First-principles data

According to rVV10, dicobalt boride [No. 140] has a formation energy per atom of -0.2 eV/atom. According to HSE06 hybrid DFT, alpha-quartz GeO2 [P3121] has a formation energy per atom of -1.7 eV/atom. When GeO2 (P3121) is measured, the formation enthalpy is -551 kJ/mol, or -1.904 eV/atom (hexagonal, 298 K). According to revPBE+D3, Cs<sub>3</sub>Bi<sub>2</sub>I<sub>6</sub>Cl<sub>3</sub> [No. 164] has a formation energy per atom of -1.2 eV/atom. At the r2SCAN meta-GGA level, Ni2NbAl [Fm-3m] shows a formation energy per atom of -0.5 eV/atom. According to PBE0, Sm<sub>2</sub>Mn<sub>3</sub>Sb<sub>4</sub>S<sub>12</sub> [No. 12] has a formation energy per atom of -1.0 eV/atom. According to r2SCAN meta-GGA, rutile titanium dioxide has a formation energy per atom of -3.3 eV/atom. Measurements on TiO2 (P42/mnm) find a formation enthalpy of -944 kJ/mol (rutile, 298 K). According to DFT (PBE), Mn<sub>3</sub>B<sub>4</sub> [No. 71] has a formation energy per atom of -0.4 eV/atom. In the lab, it shows a formation enthalpy of -236.4 kJ/mol (orthorhombic, 298 K). At the optB86b-vdW level, zircon-type gadolinium vanadate shows a formation energy per atom of -3.2 eV/atom. According to vdW-DF-cx, BaCuTeF [No. 129] has a formation energy per atom of -2.0 eV/atom. According to RPBE, half-Heusler GdPdBi has a formation energy per atom of -0.9 eV/atom. At the SCAN level, antifluorite K2Se [Fm-3m] shows a formation energy per atom of -1.3 eV/atom. As measured, K2Se (Fm-3m) has a formation enthalpy of -375 kJ/mol (cubic). According to r2SCAN meta-GGA, molybdenum borocarbide [No. 63] has a formation energy per atom of -0.3 eV/atom. According to LAK, PbB4O7 [Pmn21] has a formation energy per atom of -2.4 eV/atom. In the lab, it shows a formation enthalpy of -683 kcal/mol (polycrystal, 298 K, solution calorimetry). At the HSEsol level, HoIr<sub>2</sub> [No. 227] shows a formation energy per atom of -0.9 eV/atom. According to r2SCAN, corrected for spin-orbit coupling, KY(TeO<sub>3</sub>)<sub>2</sub> [No. 62] has a formation energy per atom of -2.0 eV/atom. At the HSE06 hybrid DFT level, InPS<sub>4</sub> [No. 82] shows a formation energy per atom of -0.5 eV/atom. At the rev-vdW-DF2 level, Ag<sub>7</sub>PbP<sub>3</sub>S<sub>12</sub> [No. 14] shows a formation energy per atom of -0.2 eV/atom. According to HSEsol, Os2Si3 [Pbcn] has a formation energy per atom of -0.6 eV/atom. In the lab, it shows a formation enthalpy of -49.5 kcal/mol (298 K). At the r2SCANh level, antifluorite sodium selenide [No. 225] shows a formation energy per atom of -1.3 eV/atom. When it is measured, the formation enthalpy is -343.2 kJ/mol. According to PBE+D3, YGa<sub>2</sub> [No. 191] has a formation energy per atom of -0.7 eV/atom. When YGa2 (P6/mmm) is measured, the formation enthalpy is -204 kJ/mol (give or take 0.024, by direct synthesis calorimetry). According to PBE+D3, chernovite (yttrium arsenate) has a formation energy per atom of -2.4 eV/atom. At the r2SCAN0 level, orthorhombic ruthenium sesquisilicide shows a formation energy per atom of -0.9 eV/atom. According to DFT (PBE), AlB2-type lutetium diboride has a formation energy per atom of -0.7 eV/atom. At the RPA level, Co<sub>2</sub>TiGa [No. 225] (structure from r2SCAN relaxation) (remark: from ferromagnetic hcp Co and hcp Ti) shows a formation energy per atom of -0.4 eV/atom. Experimentally, it has a formation enthalpy of -216.8 kJ/mol, or -0.5617 eV/atom (powder, 298 K, high-temperature direct synthesis calorimetry). At the HSE06+D3 level, calcium titanium silicate [No. 15] shows a formation energy per atom of -3.2 eV/atom. Experimentally, CaTiSiO5 (P21/c) has a formation enthalpy of -613.95 kcal/mol (298 K). According to B3LYP, K<sub>3</sub>SmGa<sub>3</sub>B<sub>12</sub>S<sub>12</sub>I [No. 182] has a formation energy per atom of -0.9 eV/atom. At the HSE06+D3 level, gadolinium iron borate [No. 155] shows a formation energy per atom of -2.4 eV/atom. According to HSE06 hybrid DFT, D03 Fe3Ga [Fm-3m] has a formation energy per atom of -0.1 eV/atom. At the vdW-DF2 level, Rb<sub>2</sub>Cu<sub>2</sub>TiS<sub>4</sub> [No. 132] shows a formation energy per atom of -1.2 eV/atom. At the r2SCAN meta-GGA level, sodium ditungstate [No. 64] shows a formation energy per atom of -2.3 eV/atom. As measured, it has a formation enthalpy of -2401 kJ/mol, or -2.262 eV/atom. At the optB86b-vdW level, KTP-type rubidium titanyl phosphate shows a formation energy per atom of -2.8 eV/atom. At the HSE06, corrected for spin-orbit coupling level, marcasite-type ruthenium diantimonide shows a formation energy per atom of -0.4 eV/atom. Measurements on RuSb2 (Pnnm) find a formation enthalpy of -50.39 kJ/mol (powder, high-temperature direct synthesis calorimetry).